| compound | space group | case | theory | remark | result | lab value |
|---|---|---|---|---|---|---|
| YRhPdZn | No. 216 | - | r2SCAN+D3(BJ) | - | formation energy -0.71 eV per atom | - |
| HfW5Ga2 | P-4m2 | - | SOGGA | - | volume 15.6 Å³ per atom | - |
| B2AsP | No. 26 | - | PET-MAD-S 1.6 (machine-learned potential) | - | mean lattice thermal conductivity at 300 K 266.0 W/(m K); mean lattice thermal conductivity at 300 K with a single isotope of each element 277.2 W/(m K) | - |
| ZnIr2Ga | No. 225 | on the lattice of ZnCo2Ga | N12 | - | lowest optical phonon at the zone centre (negative if imaginary) 204.6 cm⁻¹ | - |
| Y3Ga | No. 123 | - | DFT (LDA) | - | volume 25.6 Å³ per atom | - |
| rutile germanium dioxide | No. 136 | +4.5% shear strain between [001] and [110] | DFT (r2SCAN) | - | mean distance to the nearest neighbour 1.862 Å; shortest distance from Ge to its first shell of neighbours 1.846 Å; longest distance from Ge to its first shell of neighbours 1.910 Å | - |
| ZrMoSe3Te | No. 156 | +0.5% biaxial strain in the (0001) plane | r2SCAN+rVV10 | - | volume 24.2 Å³ per atom | - |
| D03 Fe3Ge | - | +2% biaxial strain in the (110) plane | DFT-PBEsol | - | net magnetic moment 1.31 μB per atom | unstrained Fe3Ge (Fm-3m): saturation moment per atom 1.323 μB (saturation magnetisation) |
| chalcopyrite zinc silicon nitride | - | -0.5% biaxial strain in the (001) plane | DFT (LDA) | - | calculated band gap 3.29 eV | - |
| LaZn3In | No. 107 | - | SevenNet-l3i5 (machine-learned potential) | - | formation energy -0.35 eV per atom | - |
| NaGeAs | No. 156 | - | PBEsol+D3 | doubtful: the gap is so narrow that the bands may be inverted | mean electron effective mass 0.21 electron masses | - |
| TiNb3 | P4/nmm | - | hybrid DFT (HSE06) | - | density of states within about 0.2 eV of the Fermi level 1.262 states/eV per atom | - |
| Ga4N2PAs | No. 160 | - | r2SCAN+SOC | - | volume 16.2 Å³ per atom | - |
| TaW2MoAs4 | No. 38 | - | hybrid DFT (HSE06) | - | density of states within about 0.2 eV of the Fermi level 0.276 states/eV per atom | - |
| NbAgCo3Ni | No. 160 | -0.75% biaxial strain in the (0001) plane | DFT (r2SCAN) | without LO-TO splitting | highest zone-center phonon frequency 387 cm⁻¹ | - |
| NiSi | P4/nmm | - | SCAN | doubtful: it includes the strain energy of another functional's geometry | formation energy -0.44 eV per atom | NiSi (Pnma): formation enthalpy -85.9 kJ/mol, or -0.445 eV/atom |